Computed values

Formula & Symmetry & System & experiment & Functional & Computed E$_{gap}$ [eV] \\
\hline
Sn$_3$As$_2$Se$_5$S & P1 & - & - & GGA-PBEsol & 0.00 \\
Ca$_4$Pt & P2/m & - & - & r2SCAN meta-GGA & 0.00 \\
LaTaO$_4$ (lanthanum orthotantalate) & Cmc2$_1$ & - & - & GGA-PBEsol & 3.38 \\
YTiN & P4/nmm & - & - & DFT-LDA & 0.00 \\
MgCdTe2 & P-4m2 & at 1.5 GPa & - & HSE06 hybrid DFT & 2.44 \\
BiAgBaS3 & P2_1/m & - & - & HSE06 hybrid DFT & 1.89 \\
Hf$_4$MoPd & P4/mmm & - & - & HSE06 hybrid DFT & 0.00 \\
Pb$_2$TeBr$_2$ & C2/m & - & - & LDA (VWN) & 1.56 \\
wurtzite BeTe & P63mc & - & BeTe (zincblende, F-43m): band gap = 2.7 eV & N12-SX & 2.92 \\
SnPtS$_2$Se$_2$ & P-3m1 & (0001)-plane biaxial strain: +2%, cell clamped out of plane & - & r²SCAN+D3(BJ) & 0.34 \\
Ga$_2$AlNP$_2$ & P3m1 & +2% (0001) biaxial strain & - & PBEsol+D3 & 0.00 \\
WPd$_3$ & Fmmm & - & - & WC & 0.00 \\
delafossite PdCoO$_2$ & - & -1.6% (10-10) biaxial strain & unstrained PdCoO2 (R-3m): band gap = 0 eV (a metal, no gap) & HSEsol+SOC & 0.00 \\
Ba2HgO3 & R-3m & - & - & r²SCAN0 & 4.39 \\
Ba3HfZrTiO9 & P3m1 & -1% biaxial strain in the (0001) plane & - & GGA-PBEsol & 2.62 \\
Ba$_2$Cu$_3$AgO$_4$ & C2/m & under 4.5 GPa & - & DFT-LDA & 1.57 \\